orthorhombic Ru2Si3 by LAK => formation energy -0.55 eV/atom
CdI2-type GeI2 (P-3m1) by RPBE (remark: it relaxed far from the starting structure) => formation energy -0.33 eV/atom [experiment: formation enthalpy -92 kJ/mol (298 K)]
Nb3CuO8 (P21/c) by RPBE => formation energy -2.18 eV/atom
CdCl2-type CoCl2 (R-3m) by PBE+U => formation energy -1.06 eV/atom [experiment: formation enthalpy -313 kJ/mol (CdCl2 type)]
Cs2Sb (Pnma) by r²SCAN+D4 => formation energy -0.57 eV/atom
L12 Al3U by PBE0 => formation energy -0.52 eV/atom [experiment: formation enthalpy -105.5 kJ/mol (cubic, 298 K)]
marcasite-type RuSb2 by r²SCAN+D4 => formation energy -0.30 eV/atom [experiment: formation enthalpy -50.39 kJ/mol (powder, high-temperature direct synthesis calorimetry)]
In2ZnTe4 (I-4) by revPBE => formation energy -0.41 eV/atom
K2Si2O5 (Cc) by rVV10 => formation energy -2.63 eV/atom [experiment: formation enthalpy -2508.7 kJ/mol (monoclinic, 298 K)]
Ba4Au3Ge20 (Pm-3n) by r²SCAN, corrected for spin-orbit coupling => formation energy -0.37 eV/atom
alpha-Cs3Sb2Cl9 (P321) by DFT-LDA => formation energy -1.62 eV/atom
KH (Fm-3m) by PET-MAD (a learned potential that was trained on r²SCAN), at its own relaxed structure and not DFT's => formation energy -0.31 eV/atom [experiment: formation enthalpy -57.7 kJ/mol (fcc)]
perovskite CoHoO3 by MS2 => formation energy -2.61 eV/atom
CrB-type ScSi by optB86b-vdW => formation energy -0.87 eV/atom
hexagonal MnYO3 (P63cm) by HSEsol => formation energy -2.97 eV/atom
geikielite (MgTiO3) (R-3) by HSE => formation energy -3.10 eV/atom [experiment: formation enthalpy -1571.8 kJ/mol (298 K)]
ZnBa2Si2O7 (C2/c) by DFT-LDA => formation energy -3.07 eV/atom
MoF5 (C2/m) by PBE+D3 (remark: D3 may have made this false) => formation energy -2.45 eV/atom [experiment: formation enthalpy -1385 kJ/mol]
bunsenite (NiO) by r²SCAN+rVV10 => formation energy -1.21 eV/atom [experiment: formation enthalpy -239.7 kJ/mol (298.15 K)]
Ca3Ga3TaSi2O14 (P321) by r²SCAN+rVV10, corrected for spin-orbit coupling => formation energy -2.95 eV/atom
monazite-type CePO4 by rVV10 => formation energy -3.09 eV/atom [experiment: formation enthalpy -1942.6 kJ/mol, or -3.3556 eV/atom (monazite, 298 K)]
defect stannite In2HgTe4 by r²SCAN+rVV10, corrected for spin-orbit coupling => formation energy -0.38 eV/atom
MnLuO3 (P63cm) by rVV10 => formation energy -2.84 eV/atom
orthorhombic GeS (Pnma) by optB86b-vdW => formation energy -0.34 eV/atom [experiment: formation enthalpy -69 kJ/mol (298 K)]
CrYO4 (I41/amd) by vdW-DF3-opt2 => formation energy -2.83 eV/atom
Na2SiO3 (Cmc21) by optB86b-vdW => formation energy -2.47 eV/atom [experiment: formation enthalpy -1520 kJ/mol (298 K)]
NaInTe2O6 (Pbca) by vdW-DF-cx => formation energy -1.39 eV/atom
hexagonal TiB2 by rVV10 => formation energy -1.00 eV/atom [experiment: formation enthalpy -314.9 kJ/mol (298 K, phase equilibria)]
Al11NaO17 (P63/mmc) by r²SCANh => formation energy -3.26 eV/atom
lacunar spinel V4AlS8 (F-43m) by revPBE => formation energy -0.93 eV/atom
CdI2-type MgI2 by RPBE (remark: it relaxed far from the starting structure) => formation energy -1.05 eV/atom [experiment: formation enthalpy -363.8 kJ/mol (298 K)]
monoclinic CrS by vdW-DF-cx => formation energy -0.58 eV/atom [experiment: formation enthalpy -155.6 kJ/mol (monoclinic, 298 K)]